- demicheleite-(Cl) (BiSCl) (Pnma): r2SCAN+D4 directional harmonic mean hole mass ⟨1/m_h*⟩⁻¹ 0.818 mₑ
- Ac2HfN2O2 (I4/mmm): GGA-PBEsol (remark: doubtful) average high-frequency dielectric constant 7.659, n_∞ (orientational average) 2.768
- SrLaAgSe3 (C2/m), +0.75% biaxial strain in the (010) plane: HSE calculated band gap 1.74 eV
- ZrTaNbMoS8 (Pmm2): HSE06+D3(BJ) calculated band gap 0.00 eV
- wurtzite LiBr (P63mc), at 3 GPa: GW (G0W0 from PBE) calculated direct gap E_g,dir 7.612 eV [experiment: LiBr (Fm-3m) at ambient pressure: band gap = 7.6 eV]
- Sc2CuAgO4 (C2/m): r²SCAN volume per atom 13.3 Å^3/atom
- ScRhPtSn (I-4m2): WC (remark: doubtful: it includes the strain energy of another functional's geometry) E_form -0.89 eV atom⁻¹
- Ir2CoAl4 (P4/mmm): WC mean density of states in a window of roughly ±0.2 eV centred on E_F 0.416 states/eV per atom, near-E_F spin polarization 27.62 %, largest local spin magnetic moment μ_spin 0.464 Bohr magnetons
- In5P2As3 (I-4m2), +0.8% biaxial strain in the (110) plane: PET-OMat-S (machine-learned potential) volume per atom 28.5 Å^3/atom
- C20H10N4O2 (P-1), at 4 GPa: r2SCAN+D3(BJ) calculated band gap 1.18 eV
- Fe2Ni (P-3m1), -3% biaxial strain in the (11-20) plane: LDA magnetic moment 1.66 μB/atom
- PtFe5 (C2/m), no spin: r²SCAN volume per atom 10.9 Å^3/atom
- SrCa2Cr3Ni3P6 (F222): GGA-PBEsol mean density of states in a window of roughly ±0.4 eV centred on E_F 0.629 states/eV per atom
- Ga4NP3 (P3m1), +1% uniaxial strain along [1-100]: GGA-PBEsol reflectance at 589 nm 31.14 %, refractive index at 589 nm 3.509, imaginary part of the refractive index at 589 nm 0.233, refractive index at 193 nm 1.502, imaginary part of the refractive index at 193 nm 2.794
- RbKCuP (P21/m): mBJ (remark: doubtful) directional harmonic mean hole mass ⟨1/m_h*⟩⁻¹ 3.285 mₑ
- Cu2ZnTiS2Se2 (Aem2): LDA mean density of states in a window of roughly ±0.4 eV centred on E_F 0.466 states/eV per atom